Compound & Symmetry & Method & Remark & Result & expt. \\
\hline
orthorhombic Pb2CoTaO6 & Imm2, #44 & r²SCAN+U & - & highest magnetic moment on any atom 3.00 μ_B; μ_0M_s 0.00 T; lowest energy among non-FM spin configurations, referenced to FM -24 meV per magnetic atom & - \\
Mn$_3$MoO$_6$ & #146 & r²SCAN & - & highest magnetic moment on any atom 3.98 μ_B; μ_0M_s 0.00 T; lowest energy among non-FM spin configurations, referenced to FM -50 meV per magnetic atom & - \\
MnOF & Pnma & PBE & - & highest magnetic moment on any atom 2.97 μ_B; μ_0M_s 0.00 T; lowest energy among non-FM spin configurations, referenced to FM -81 meV per magnetic atom & - \\
MgMn$_2$P$_2$ & #164 & r²SCAN+rVV10 & - & highest magnetic moment on any atom 3.74 μ_B; μ_0M_s 0.00 T; lowest energy among non-FM spin configurations, referenced to FM -437 meV per magnetic atom & - \\
Fe(OH)$_2$F & #9 & r²SCAN+U & - & highest magnetic moment on any atom 4.00 μ_B; μ_0M_s 0.00 T; lowest energy among non-FM spin configurations, referenced to FM -158 meV per magnetic atom & - \\
KCr(CO$_3$)$_2$ & #148 & r²SCAN+U & the magnetic order is undecided & highest magnetic moment on any atom 2.47 μ_B; μ_0M_s 0.29 T; lowest energy among non-FM spin configurations, referenced to FM 0.0 meV per magnetic atom & - \\
KMn$_2$O$_3$ & #36 & r²SCAN+U & - & highest magnetic moment on any atom 3.67 μ_B; μ_0M_s 1.15 T; absolute DOS spin polarization at E$_F$ 100 %; lowest energy among non-FM spin configurations, referenced to FM 7 meV per magnetic atom & - \\
NiMn$_2$Cl$_6$ & #2 & r²SCAN+U & - & highest magnetic moment on any atom 4.47 μ_B; μ_0M_s 0.60 T; lowest energy among non-FM spin configurations, referenced to FM -21 meV per magnetic atom & - \\
delafossite silver chromium dioxide & #166 & r²SCAN+U+rVV10 & - & highest magnetic moment on any atom 2.42 μ_B; μ_0M_s 0.00 T; lowest energy among non-FM spin configurations, referenced to FM -6 meV per magnetic atom & - \\
LiCuCoF$_6$ & #102 & r²SCAN & - & highest magnetic moment on any atom 2.99 μ_B; μ_0M_s 0.00 T; lowest energy among non-FM spin configurations, referenced to FM -19 meV per magnetic atom & - \\
Co$_4$P & #114 & r²SCAN & - & highest magnetic moment on any atom 1.63 μ_B; μ_0M_s 1.30 T; absolute DOS spin polarization at E$_F$ 65 %; lowest energy among non-FM spin configurations, referenced to FM 119 meV per magnetic atom & - \\
NiAs2O6 & P-31m & r²SCAN+U & - & highest magnetic moment on any atom 1.75 μ_B; μ_0M_s 0.00 T; lowest energy among non-FM spin configurations, referenced to FM -6 meV per magnetic atom & ordered moment = 2.11 μB (for Ni, neutron powder diffraction) \\